compound  space group  case  theory  remark  result  lab value
beryllium sulfide BeS  P3̄m1, #164  -  SevenNet-l3i5+D3(BJ) (machine-learned potential)  -  lowest optical-branch frequency at the BZ center (negative for an imaginary mode) 152.0 cm^-1  -
S3 Si2  R3̄m, #166  -  r2SCAN+rVV10  -  mean atomic volume 17 Å^3/atom  -
Cd1 Ge1 O6 Te1  P312, #149  -  HSE06 hybrid DFT  doubtful: it includes the strain energy of another functional's geometry  formation energy from the elements -1.3 eV atom⁻¹  -
Cu3 O3 S1 Sr1  Pm, #6  -  GGA-PBEsol  -  formation energy from the elements -0.9 eV atom⁻¹  -
strontium cadmium antimonide Sr₂CdSb₂  Cmc2₁, #36  -  GGA-PBEsol  -  mean atomic volume 33 Å^3/atom  -
C1 Ge1 Sn1  F222, #22  -  MN15-L  -  calculated electronic band gap 0.0 eV  -
F1 H3 Tl4  I4/mmm, #139  -  r2SCAN meta-GGA  -  mean atomic volume 20 Å^3/atom  -
Al3 Cu1 Si2 Y3  P6̄2m, #189  lattice parameters set to Y₃CuGa₂Al₃ values  r2SCAN meta-GGA  -  average nearest-neighbor distance 2.737 angstrom; average distance from the Si site to its 9 nearest neighbors 2.904 angstrom  -
ordered Hg₀.₂Mg₀.₈S  I4̄m2, #119  -  r2SCAN meta-GGA  -  lowest optical-branch frequency at the BZ center (negative for an imaginary mode) 32.60 cm^-1; average electronic part of the relative permittivity 4.423; mean long-wavelength refractive index 2.103; ne − no -0.051  -
Hf2 N2 S1  P3̄m1, #164  uniaxial [0001] strain of +1.5%  vdW-DF-cx  -  calculated electronic band gap 0.8 eV  -
Pd-Ni-Ag-Sn compound PdNi₂AgSn₂  Cmmm, #65  +2.4% (100) biaxial strain, out-of-plane dimension fixed  GGA-PBEsol  -  D(E) averaged from about 0.2 eV below to about 0.2 eV above EF 0.536 states/eV per atom; strain energy 16.05 meV atom⁻¹; direction-averaged in-plane stress σip (positive for tension) 5.729 GPa  -
Pd-Zn-Cu compound Pd₅Zn₂Cu  I4/mmm, #139  lattice parameters set to Pd₅Au₂Cu values  HSE12  -  calculated electronic band gap 0.0 eV  -
ordered In₀.₅Ga₀.₂₅Al₀.₂₅P  Pm, #6  uniaxial [010] strain of -1%  DD-PBE0  -  calculated direct band gap 1.626 eV  -
barium iridium oxide Ba₂IrO₄  I4/mmm, #139  under +2.4% shear between [100] and [001]  GGA-PBEsol  -  D(E) averaged from about 0.2 eV below to about 0.2 eV above EF 0.512 states/eV per atom; strain energy 1.161 meV atom⁻¹; shearing stress (τ) 1.038 GPa  -
Sr6Si2N  Fm-3m  -  r2SCAN-L  -  formation energy from the elements -0.4 eV atom⁻¹  -
In4 N3 Sb1  Pm, #6  -  PET-OMat-S (machine-learned potential)  without LO-TO splitting  ω_max(Γ) 491 cm^-1  -
KInCl3  R3  -  MS0  -  mean atomic volume 32 Å^3/atom  -
Ag1 Au2 Cl1 Se3 Te1  Cm, #8  -  GGA-PBEsol  without LO-TO splitting  ω_max(Γ) 218 cm^-1  -
praseodymium manganese silicide PrMn₂Si₂  I4/mmm, #139  -  MACE-MPA-0 (machine-learned potential)  -  mean atomic volume 17 Å^3/atom  volume 17.04 Å³/atom (diffraction)
Co-Ni compound CoNi₇  Fm3̄m, #225  -  HSE06 hybrid DFT  -  calculated electronic band gap 0.0 eV  -
scandium magnesium aluminum oxide ScMgAlO₄  R3m, #160  -  rVV10  -  calculated electronic band gap 4.3 eV  -
Cl1 H3 O1  R3m, #160  -  RPA@r2SCAN  -  formation energy from the elements -0.9 eV atom⁻¹  -
sodium aluminum selenide NaAlSe₂  C2/c, #15  +1.6% (001) biaxial strain, out-of-plane dimension fixed  GGA-PBEsol  -  lowest optical-branch frequency at the BZ center (negative for an imaginary mode) 64.04 cm^-1  -
NiAs-type BaO  -  -  r2SCAN meta-GGA  -  a 3.785 angstrom; unit-cell parameter c 6.615 angstrom; mass density 6.205 g/cm3; average nearest-neighbor distance 2.740 angstrom; average distance from Ba to its 6 nearest neighbors 2.740 angstrom  BaO (Fm-3m): density 5.992 g/cm³
Cl4 O2 Rb2 Ru1  I4/mmm, #139  -  GGA-PBEsol  -  calculated electronic band gap 1.4 eV  -
cesium aluminum hydride Cs₂AlH₅  P4/mmm, #123  -  PET-OMAD-S (machine-learned potential)  -  formation energy from the elements -0.3 eV atom⁻¹  -
B1 Mg3 N3  P4/mmm, #123  -  PET-OMat-S (machine-learned potential)  -  VRH shear modulus G 54.10 GPa; Young's modulus (Voigt–Reuss–Hill average) 139.6 GPa; C11 244.1 GPa; C12 27.57 GPa; C13 56.03 GPa; C33 229.9 GPa  -
ordered Ba₀.₅Sr₀.₅I₂  R3̄m, #166  -  SevenNet-l3i5 (machine-learned potential)  -  maximum phonon frequency at Γ (simulation cell) 80.53 cm^-1  -
Al3 As1 N1 P1  Imm2, #44  at p = 10 GPa  r2SCAN meta-GGA  -  a 3.607 angstrom; cell parameter along the b axis 3.610 angstrom; unit-cell parameter c 14.50 angstrom; mass density 3.533 g/cm3; average nearest-neighbor distance 2.124 angstrom; shortest As–X distance (X in the first shell) 2.323 angstrom  -
ordered Si₀.₅Ge₀.₅C  P4̄m2, #115  -  PET-OMAD-S+D3(BJ) (machine-learned potential)  -  energy of mixing ΔE_mix (reference states: SiC and GeC, both in space group F4̄3m) 14.17 meV atom⁻¹  -
ordered Mg₀.₅Zn₀.₅BeSe₂  P4̄2m, #111  -  r2SCAN meta-GGA  -  calculated electronic band gap 3.1 eV  -
Mg-Pt-Co-Ni compound Mg₃Pt₆CoNi₂  C2/m, #12  -  r2SCAN+rVV10  -  net magnetization 0.4 μ_B/atom  -